DFT results

* triclinic C6H6BIO2 (P-1): r2SCAN+D3(BJ) hole effective mass (harmonic mean over directions) 3.637 mₑ
* tetragonal SrCaZr2O6 (strontium calcium zirconium oxide) (I-42m): MACE-MPA-0 (machine-learned potential) E_f -3.37 eV/atom
* monoclinic Hf-Co-Ni compound Hf2Co3Ni4 (C2/m), under biaxial strain of -1.6% in the (010) plane: r²SCAN atomic volume 12.3 A^3/atom
* tetragonal VPO5 (P42/mbc): r²SCAN computed Eg (direct) 2.119 eV
* SrLa2SnO6 (R-3): DFT-LDA electron band mass 0.50 mₑ
* cubic Y3PbC (yttrium lead carbide) (Pm-3m), under biaxial strain of +0.8% in the (110) plane: r²SCAN electronic density of states near the Fermi level (within about 0.2 eV) 0.463 states/eV per atom, total energy per atom referenced to zero strain 1.661 meV atom⁻¹, mean in-plane stress σ∥ (positive = tensile) 1.455 GPa
* tetragonal Zn2SnSiAs4 (I-42m): PET-MAD-S 1.6 (machine-learned potential) lowest optical phonon frequency at Γ (imaginary shown as negative) 72.89 cm^-1
* tetragonal Fe-Co-Mn-Ni compound Fe3CoMnNi (P4mm), under biaxial strain of -0.8% in the (001) plane: GGA-PBEsol strain component in the direction normal to (001) 1.371 %
* monoclinic NaMg2InSe4 (sodium magnesium indium selenide) (C2): r²SCAN energy relative to the I-42m ordering 10.66 meV atom⁻¹
* trigonal WV3S4Se2Te2 (P3m1), in the WMo3S4Se2Te2 lattice: r2SCAN+D3(BJ) mean NN distance 2.467 Å, average nearest-neighbor distance at the 6-coordinate V site 2.505 Å
* NaB6C (Amm2), +2% biaxial strain in the (001) plane: MACE-MPA-0 (machine-learned potential) atomic volume 8.3 A^3/atom
* monoclinic Ca2Ag7AuP4 (calcium silver gold phosphide) (Pm), +2.4% biaxial strain parallel to (001), zero out-of-plane strain: DFT-LDA electronic density of states near the Fermi level (within about 0.4 eV) 0.182 states/eV per atom
* rhombohedral CsBiS2 (cesium bismuth sulfide) (R3m): GGA-PBEsol atomic volume 29.7 A^3/atom
* NaIO3 (Pm-3m): GGA-PBEsol volumetric mass density 4.718 g/cm3, mean NN distance 2.228 Å, a-axis length 4.114 Å, average nearest-neighbor distance at the 6-coordinate I site 2.057 Å; vs experimental value: NaIO3 (orthorhombic, Pnma): density 4.277 g/cm³
* cubic perovskite AgTaO3, in the KTaO3 lattice: SCAN+rVV10 hole effective mass (harmonic mean over directions) 1.626 mₑ
* rock-salt SnSe, under 2 GPa: HSE atomic volume 26.1 A^3/atom; vs experimental value: SnSe (Fm-3m) at ambient pressure: volume 27.27 Å³/atom (diffraction)